DFT results

| crystal | space group | system | theory | remark | result | observed |
|---|---|---|---|---|---|---|
| Al2AsSb | P-4m2 | -0.75% biaxial strain in the (001) plane | DFT (LDA) | - | theoretical band gap E<sub>g</sub> 0.63 eV | - |
| Al<sub>3</sub>Ag | Pm-3m, no. 221 | - | DFT (PBEsol) | - | volume per atom 16.4 Å^3/atom | - |
| Cu3Au-type Cu<sub>3</sub>Pd | - | - | PET-OMAD-S (machine-learned potential) | - | modulus of rigidity (Hill average) 55.69 GPa; VRH Young's modulus 150.2 GPa; single-crystal elastic constant C11 203.0 GPa; single-crystal elastic constant C12 145.9 GPa; single-crystal elastic constant C44 86.85 GPa; Poisson's ratio from the Hill-averaged bulk and shear moduli 0.348 | - |
| ordered Sc<sub>0.5</sub>Ga<sub>0.5</sub>N | P3m1, no. 156 | external pressure of 5 GPa | DFT (PBEsol) | - | theoretical band gap E<sub>g</sub> 2.27 eV | - |
| B20 CoSi | P213 | at 1.5 GPa | DFT (PBEsol) | - | volume per atom 10.5 Å^3/atom | - |
| Mo<sub>2</sub>WNb | Cmmm, no. 65 | - | AM05 | - | density of states within about 0.2 eV of the Fermi energy 0.451 states/eV per atom; ⟨v<sub>F</sub>⟩ 7.501 10⁵ m/s | - |
| LiNO3 (lithium nitrate) | R-3c | +1.6% biaxial strain in the (0001) plane | DFT (PBEsol) | - | lowest optical phonon frequency at Γ (imaginary shown as negative) 124.9 cm^-1 | - |
| rock-salt InSe | Fm-3m | - | DFT (PBEsol) | - | crystal density 6.570 g cm⁻³; average nearest-neighbor distance ⟨d<sub>NN</sub>⟩ 2.904 Å; cell parameter a 5.808 Å; average of the 6 shortest interatomic distances from the Se site 2.904 Å | InSe (phase not stated): density = 5.55 g/cm³ |
| SnAg | P-3m1, no. 164 | fixed AgAl cell | DFT (PBEsol) | - | ħω_p (directional average) 10.61 eV; bare in-plane plasma frequency ω<sub>p</sub>,ab 11.01 eV; unscreened plasma frequency along c 9.753 eV; bulk resistivity × MFP, directional mean 6.264 10⁻¹⁶ Ω m²; basal-plane ρλ 5.854 10⁻¹⁶ Ω m²; product of resistivity and electron mean free path along the c direction 7.287 10⁻¹⁶ Ω m² | - |
| rock-salt AgCl | Fm-3m | at 4 GPa | DFT (r2SCAN) | - | volume per atom 19.9 Å^3/atom | AgCl (Fm-3m) at ambient pressure: volume = 21.33 Å³/atom (diffraction) |
| zinc-blende BN | - | - | DFT (PBEsol) | - | cell parameter a 3.607 Å; crystal density 3.511 g cm⁻³; average nearest-neighbor distance ⟨d<sub>NN</sub>⟩ 1.562 Å; mean bond length at the B site for 4-fold coordination 1.562 Å | a = 3.618 Å (zincblende), density = 3.48 g/cm³ (cubic, zincblende, theoretical density) |
| ordered Ge<sub>0.5</sub>Si<sub>0.5</sub>C | P-4m2, no. 115 | +2% (100) biaxial strain | GFN1-xTB (tight binding) | - | strain energy 11.89 meV per atom; average in-plane stress (tensile positive) 7.868 GPa | - |
| Ta<sub>2</sub>CaO<sub>6</sub> | P-31m, no. 162 | - | DFT (PBEsol) | - | ΔE<sub>f</sub> -3.07 eV atom⁻¹ | - |
| CdZn2SeTe2 | I-4m2 | - | Stillinger-Weber (force field) | without LO-TO splitting | top zone-centre optical mode 302 cm^-1 | - |
| Y<sub>2</sub>Ni<sub>3</sub>S<sub>2</sub> | R-3m, no. 166 | fixed Ni<sub>3</sub>In<sub>2</sub>S<sub>2</sub> cell | DFT (r2SCAN) | - | density of states within about 0.2 eV of the Fermi energy 0.380 states/eV per atom | - |
| Ga<sub>2</sub>Zn | Fm-3m, no. 225 | - | DFT (PBEsol) | - | crystal density 6.372 g cm⁻³; average nearest-neighbor distance ⟨d<sub>NN</sub>⟩ 2.588 Å; cell parameter a 5.977 Å; average of the 8 shortest interatomic distances from the Zn site 2.588 Å | - |
| ScLaO<sub>3</sub> | P-6m2, no. 187 | external pressure of 3 GPa | vdW-DF-C09 | - | theoretical lowest direct band-gap energy E<sub>dir</sub> 1.709 eV | ScLaO3 (Pnma) at ambient pressure: band gap = 6.0 eV (onset of optical conductivity) |
| rutile IrO<sub>2</sub> | - | -2.4% (001) biaxial strain | DFT (LDA) | - | theoretical band gap E<sub>g</sub> 0.00 eV | unstrained IrO2 (rutile, P42/mnm): band gap = 0 eV (metallic, no gap) |
| ZnO | - | +2.25% axial strain in the [0001] direction | GW (G0W0@PBE) | - | theoretical lowest direct band-gap energy E<sub>dir</sub> 1.710 eV | unstrained ZnO (P63mc): band gap = 3.37 eV (powder, 10 K, photoluminescence) |
| cubic ZrC | - | +3% (001) biaxial strain | DFT (r2SCAN) | - | volume per atom 13.7 Å^3/atom | unstrained ZrC (Fm-3m): volume = 12.98 Å³/atom (298 K, diffraction) |
| AlB2-type YB<sub>2</sub> | P6/mmm, no. 191 | +0.75% (10-10) biaxial strain | DFT (PBEsol) | - | bulk resistivity at room temperature 13.4 uOhm cm | unstrained YB2 (P6/mmm): resistivity = 39 μΩ cm (298 K) |
| zinc-blende GaAs | F-43m | -2.4% uniaxial strain along [110] | DFT (PBEsol) | - | strain energy 4.763 meV per atom; uniaxial normal stress (compression negative) -2.794 GPa | - |
| zinc-blende ZnS | F-43m | +3% uniaxial strain along [001] | DFT (PBEsol) | without LO-TO splitting | top zone-centre optical mode 278 cm^-1 | unstrained ZnS (F-43m): highest zone-centre phonon = 278 cm⁻¹ (at 16 K, by Raman scattering) |
| GaYScN<sub>3</sub> | P3m1, no. 156 | - | DFT (LDA) | doubtful: it includes the strain energy of another functional's geometry | ΔE<sub>f</sub> -1.56 eV atom⁻¹ | - |